When Ga4GeO8 (C2/m) is measured, the volume is 10.84 Å³/atom (diffraction).
Task: estimate the r2SCAN+rVV10 result for alpha-Ga4GeO8.
Answer: mean atomic volume 10.8 Å^3/atom

Q: What does PET-OMat-S (machine-learned potential) give for WRuNi2 [P4/mmm]?
A: The mean atomic volume is 12.8 Å^3/atom.

Experiment gives SnTe (Fm-3m) a volume of 31.55 Å³/atom (diffraction).
Q: What does rVV10 give for SnTe [R-3m]?
A: The mean atomic volume is 35.1 Å^3/atom.

Task: estimate the r2SCAN+SOC result for In4PSb3 [P3m1].
Answer: mean atomic volume 32.7 Å^3/atom

Task: estimate the PET-MAD-S 1.6 (machine-learned potential) result for K2CaH3F [Immm] (biaxially strained by +1% in the (001) plane).
Answer: mean atomic volume 19.8 Å^3/atom

Task: estimate the GGA-PBEsol result for In3Ga2P4As [Imm2].
Answer: mean atomic volume 23.7 Å^3/atom

Task: estimate the r2SCAN meta-GGA result for CaI2 [P42/mnm].
Answer: mean atomic volume 42.9 Å^3/atom

Q: What does vdW-DF3-opt2 give for Ba3NF3 [Pm-3m]?
A: The mean atomic volume is 24.0 Å^3/atom.

Measurements on unstrained PbCl2 (Pnma) find a volume of 25.91 Å³/atom (diffraction).
Q: What does SevenNet-l3i5 (machine-learned potential) give for PbCl2 [P21/m] (biaxially strained by +1% in the (100) plane)?
A: The mean atomic volume is 31.1 Å^3/atom.

Experimentally, CuAlSe2 (I-42d) has a volume of 21.54 Å³/atom (diffraction).
Task: estimate the PET-MAD-S 1.6 (machine-learned potential) result for CuAlSe2 [P63/mmc].
Answer: mean atomic volume 22.0 Å^3/atom

Q: What does GGA-PBEsol give for VNi6Bi [P4/mmm] (biaxially strained by -1% in the (001) plane)?
A: The mean atomic volume is 12.0 Å^3/atom.

Task: estimate the MACE-MPA-0 (machine-learned potential) result for MnFe2Rh [I4/mmm].
Answer: mean atomic volume 12.6 Å^3/atom

Task: estimate the PET-MAD-S 1.6+D3(BJ) (machine-learned potential) result for Be4Te3Se [Amm2] (biaxially strained by +1% in the (010) plane).
Answer: mean atomic volume 22.0 Å^3/atom

Task: estimate the r2SCAN meta-GGA result for BaAlGaO4 [Cc].
Answer: mean atomic volume 15.3 Å^3/atom

Task: estimate the r2SCAN meta-GGA result for CaZn2Al [R-3m].
Answer: mean atomic volume 20.8 Å^3/atom

Q: What does r2SCAN meta-GGA give for BaTiN2 [P4/nmm]?
A: The mean atomic volume is 16.0 Å^3/atom.

When AlSb (F-43m) is measured, the volume is 28.86 Å³/atom (diffraction).
Q: What does PET-MAD-S 1.6 (machine-learned potential) give for AlSb [F-43m]?
A: The mean atomic volume is 29.6 Å^3/atom.

Q: What does MACE-MPA-0 (machine-learned potential) give for NbCr2C2 [R-3m]?
A: The mean atomic volume is 10.5 Å^3/atom.

Task: estimate the GGA-PBEsol result for LiZnAs [P4/nmm].
Answer: mean atomic volume 16.9 Å^3/atom

Q: What does MACE-MPA-0 (machine-learned potential) give for Sr2PdCuP2 [P-6m2]?
A: The mean atomic volume is 21.7 Å^3/atom.

Task: estimate the PET-MAD-S 1.6 (machine-learned potential) result for Al4N3P [Pmm2].
Answer: mean atomic volume 12.4 Å^3/atom

Q: What does BEEF-vdW give for Zn2Cd4SeTe5 [P3m1] (+1.5% biaxial strain in the (0001) plane)?
A: The mean atomic volume is 34.4 Å^3/atom.

Q: What does optPBE-vdW give for Cd2Mg3STe4 [R3m]?
A: The mean atomic volume is 33.2 Å^3/atom.

Task: estimate the r2SCAN+D3(BJ) result for SrS3 [P-421m].
Answer: mean atomic volume 22.0 Å^3/atom

Task: estimate the GGA-PBEsol result for Cd4Hg2S4TeSe [P1] (biaxially strained by +4.5% in the (001) plane).
Answer: mean atomic volume 28.1 Å^3/atom

Q: What does DFT-LDA give for La2CoSi [R3m]?
A: The mean atomic volume is 25.8 Å^3/atom.

Q: What does r2SCAN meta-GGA give for Ag2InAlS2Se2 [P1]?
A: The mean atomic volume is 24.5 Å^3/atom.

Task: estimate the r2SCAN meta-GGA result for BiGeTe2 [R-3m].
Answer: mean atomic volume 29.7 Å^3/atom

Task: estimate the MACE-MPA-0 (machine-learned potential) result for Rh3In4 [R-3m].
Answer: mean atomic volume 18.9 Å^3/atom

Q: What does PET-OMat-S (machine-learned potential) give for MgY2GeN4 [I-42m]?
A: The mean atomic volume is 15.3 Å^3/atom.

Q: What does MACE-MPA-0+D3(BJ) (machine-learned potential) give for Y2H2SeS3 [Pm]?
A: The mean atomic volume is 21.4 Å^3/atom.

Q: What does r2SCAN meta-GGA give for GaAlN2 [R3m] (biaxially strained by +1.2% in the (0001) plane)?
A: The mean atomic volume is 11.1 Å^3/atom.